Ta3W [R-3m], (0001) surface, 3.8 Å film by HSE06 -> theoretical band-gap energy 0.00 eV
Ba$_{2}$Cu$_{2}$TeSe$_{2}$ [P$\bar{1}$, no. 2] by B3PW91 (remark: doubtful: a reported test of magnetic order or of stability may not show what is said of it) -> theoretical band-gap energy 1.67 eV
Sc$_{2}$GaAlO$_{6}$ [R$\bar{3}$, no. 148] by GW (G0W0@r2SCAN) -> theoretical band-gap energy 7.16 eV
CaIn2SnBi2 [Pmc21], (110) surface, 8.5 Å film by PBEsol -> theoretical band-gap energy 0.00 eV
PtPdAgB (11$\bar{2}$0) surface [R3m, no. 160], 9.2 Å film by HSE06 -> theoretical band-gap energy 0.00 eV
Ir2AuSi2 [I4/mmm], (101) surface, 3.5 Å film by HSE06 -> theoretical band-gap energy 0.00 eV
Sr$_{2}$ZnAsSb [Cmc2$_{1}$, no. 36] by HSE06 -> theoretical band-gap energy 0.73 eV
Ti$_{4}$InN$_{2}$Se [Amm2, no. 38] by HSE06 -> theoretical band-gap energy 0.00 eV
Ti$_{4}$Fe$_{2}$As$_{3}$ (010) surface [Amm2, no. 38], 22.1 Å film by r2SCAN+rVV10 (remark: doubtful) -> theoretical band-gap energy 0.00 eV
BaMgAuSi$_{2}$ [F222, no. 22] by HSE06 -> theoretical band-gap energy 0.00 eV
Sr$_{2}$Ga$_{2}$Al (010) surface [C2/m, no. 12], 6.9 Å film by WC -> theoretical band-gap energy 0.00 eV
AsP$_{3}$ [Cm, no. 8], ultrathin sheet, 4 layers by HSE06+D3(BJ) -> theoretical band-gap energy 0.82 eV
Ti$_{2}$CoPd [Cmmm, no. 65] by HSE12 -> theoretical band-gap energy 0.00 eV
PdNiSn (100) surface [P2$_{1}$/m, no. 11], 7.7 Å film by LDA -> theoretical band-gap energy 0.00 eV
Zr$_{3}$AuC (110) surface [Cmcm, no. 63], 9.7 Å film by HSE06 -> theoretical band-gap energy 0.00 eV
SrPtIn (001) surface [P2$_{1}$3, no. 198], 3.5 Å film by HISS -> theoretical band-gap energy 0.00 eV
Pd4AuSn [C2/m], (110) surface, 3.6 Å film by r2SCAN -> theoretical band-gap energy 0.00 eV
MgPtIn, (110) thin film, about 11 Å thick, with Cd for the outermost In by PBEsol -> theoretical band-gap energy 0.00 eV
barium zinc oxide [Pnma, no. 62] by mBEEF -> theoretical band-gap energy 3.13 eV
LISe [I4$_{1}$/amd, no. 141] by r2SCAN -> theoretical band-gap energy 0.71 eV; vs experiment: LiInSe2 (Pna21): band gap 2.85 eV
NbWSSe$_{3}$ [Pmn2$_{1}$, no. 31], ultrathin sheet, 2 layers by rVV10 -> theoretical band-gap energy 0.00 eV
Nb3WMo8 [Immm], (001) surface, 4.7 Å film by HSE06 -> theoretical band-gap energy 0.00 eV
MgCd$_{2}$Se$_{2}$Te [Cmc2$_{1}$, no. 36] by LDA -> theoretical band-gap energy 0.72 eV
TaSeTe [P3m1, no. 156], ultrathin sheet, 4 layers by HISS -> theoretical band-gap energy 0.00 eV
Ba$_{2}$SrZn$_{2}$Ga$_{2}$ (11$\bar{2}$0) surface [R$\bar{3}$m, no. 166], 9.0 Å film by PBEsol -> theoretical band-gap energy 0.00 eV
VO2 [P-1], (100) surface, 4.6 Å film by r2SCAN -> theoretical band-gap energy 0.76 eV; vs experiment: bulk VO2 (P-1): band gap 0.6 eV (infrared micro-reflectance and micro-ellipsometry)
CuMoO4 [Cmcm], (110) surface, 14.4 Å film by HISS -> theoretical band-gap energy 3.36 eV
Pb4S3Te [Fmmm] by HSEsol (remark: doubtful: the cell's symmetry or starting geometry may have kept it from a lower structure) -> theoretical band-gap energy 0.56 eV
V$_{3}$C$_{2}$ (010) surface [Cmcm, no. 63], 4.6 Å film by HSE06 -> theoretical band-gap energy 0.00 eV
Y$_{2}$SiSe (10$\bar{1}$0) surface [R$\bar{3}$m, no. 166], 4.7 Å film by PBEsol -> theoretical band-gap energy 0.00 eV
PtNiAuGa [P4mm, no. 99] by HSE06 -> theoretical band-gap energy 0.00 eV
Ca$_{2}$NiWO$_{6}$ (010) surface [P2$_{1}$/c, no. 14], 8.3 Å film by HSE06 -> theoretical band-gap energy 3.24 eV